Computed values

Within r2SCAN meta-GGA, the Ti₆O₇N₃(20-3) surface (Cm) is found to have a surface energy σ of 1.04 J/m².
Na₃AuGa₄Si₈O₂₄ (P2) was studied in r2SCAN meta-GGA, where its mean atomic volume equals 10.6 Å3/atom.
Within HSE06 hybrid DFT, SiC (Pbca) is found to have a net magnetic moment μ of 0.00 μ_B/atom.
Within r2SCAN meta-GGA, CrAlB₄ (chromium aluminum boride) (P6/mmm) is found to have a computed VBM–CBM gap of 0.00 eV.
AlV(P₂O₇)₂ (P-1) was studied in r²SCAN+rVV10, where its mean atomic volume equals 13.0 Å3/atom.
The (010) surface of monoclinic WO2 (P21/c) was studied in r²SCAN+U, where its surface energy σ equals 2.61 J/m².
The (110) surface of CdZn₂Sn₃N₆ (cadmium zinc tin nitride) (Pc) was studied in r²SCAN+rVV10, where its surface energy σ equals 1.77 J/m².
Within r²SCAN+rVV10, indium(III) selenide (Cm) is found to have a mean atomic volume of 27.5 Å3/atom. As measured, In2Se3 (R-3m) has a volume of 27.85 Å³/atom (diffraction).
YCo₄B₄ (yttrium cobalt boride) (P4₂/nmc) was studied in r2SCAN meta-GGA, where its mean atomic volume equals 9.6 Å3/atom.
TiTcO₄ (titanium technetium oxide) (P-42₁m) was studied in r2SCAN meta-GGA, where its formation energy equals -2.49 eV atom⁻¹.
Within r²SCAN+rVV10, KLiAgSbS₄ (I-4) is found to have an elastic shear modulus of 14 GPa and a Young's modulus E of 37 GPa.
Os₂Be₂SiP (C2) was studied in r2SCAN meta-GGA, where its formation energy equals -0.30 eV atom⁻¹.
Cs₂La₄O₄Te₃ (I4/mmm) was studied in r2SCAN meta-GGA, where its computed direct band gap equals 1.87 eV.
RbNi₁₂Cu₃Zn₇Te₂ (P4/mmm) was studied in r2SCAN meta-GGA, where its mass per unit volume equals 8.06 g cm⁻³, its energy relative to competing phases equals 42 meV per atom, its energy of cohesion equals 3.54 eV atom⁻¹ and its Fermi-level density of states equals 0.39 per eV per atom.
Sr₂P₇Br (P2₁3) was studied in HSE06 hybrid DFT, where its computed direct band gap equals 2.86 eV.
Within r²SCAN+rVV10, MgAl2GeAs4 (I-42m) is found to have an elastic shear modulus of 36 GPa and a Young's modulus E of 93 GPa.
Within DFT-LDA, the intermetallic Mg₃Cu₂(10-1) surface (C2/m) is found to have a vacuum work function of 3.44 eV.
Within r2SCAN meta-GGA, CaPt (P4/mmm) is found to have a computed VBM–CBM gap of 0.00 eV.
Within a learned potential, on a structure that the potential relaxed and DFT didn't, Na₆Sr₃Zr₂₆N₃₉ (sodium strontium zirconium nitride) (P3) is found to have a MLIP-relaxed volume (no DFT relaxation) of 13.89 Å3/atom, a formation energy from a machine-learning potential on its own relaxed structure without DFT relaxation of -1.527 eV atom⁻¹ and a ML-potential decomposition energy (negative if stable, structure relaxed by the potential and not by DFT) of 48 meV per atom.
Within HSE06 hybrid DFT, Lu₂CrO₆ (lutetium chromium oxide) (C2/c) is found to have a computed VBM–CBM gap of 2.97 eV.
Within r²SCAN+rVV10, NaCu2AsSe4 (I-42m) is found to have a mean atomic volume of 23.2 Å3/atom.
Within r²SCAN+rVV10, H at an interstitial site in Sc₃SbTe₃ (P-3) is found to have a H binding energy (one added atom) of -1.02 eV, an effective volume of one added hydrogen atom of 2.5 Å3 and a ΔM_tot of the cell on adding one H atom of 0.00 μB.
Hf3GeN (Cmcm) was studied in r2SCAN meta-GGA, where its elastic shear modulus equals 102 GPa and its Young's modulus E equals 259 GPa.
the TmAlO₃ perovskite(121) surface was studied in r2SCAN meta-GGA, where its surface energy σ equals 1.77 J/m².
Within r²SCAN+rVV10, the Li₃MgBeAl₇Sb₄Te₈(120) surface (P1) is found to have a surface energy σ of 0.49 J/m².
stannite Cu₂HgSiTe₄ was studied in r²SCAN+rVV10, where its net magnetic moment μ equals 0.00 μ_B/atom.
Within r2SCAN meta-GGA, Hf₁₀B₅Se₆ (P-3m1) is found to have a mass per unit volume of 10.24 g cm⁻³, an energy relative to competing phases of 62 meV per atom, an energy of cohesion of 6.39 eV atom⁻¹ and a Fermi-level density of states of 0.29 per eV per atom.
MgHfN2 (I41/amd) was studied in r²SCAN+rVV10, where its computed VBM–CBM gap equals 1.15 eV.
Ag₃BiF₆ (silver bismuth fluoride) (P2₁/c) was studied in r²SCAN+rVV10, where its bulk modulus K equals 51 GPa.
Mg7Co2O9 (Cmmm) was studied in r²SCAN+U, where its computed direct band gap equals 3.33 eV.
MnIn(PO₄)₂ (C2/m) was studied in r²SCAN+U, where its mean atomic volume equals 11.5 Å3/atom.
The (121) surface of VMo₂B₄ (vanadium molybdenum boride) (Immm) was studied in r2SCAN meta-GGA, where its vacuum work function equals 4.71 eV.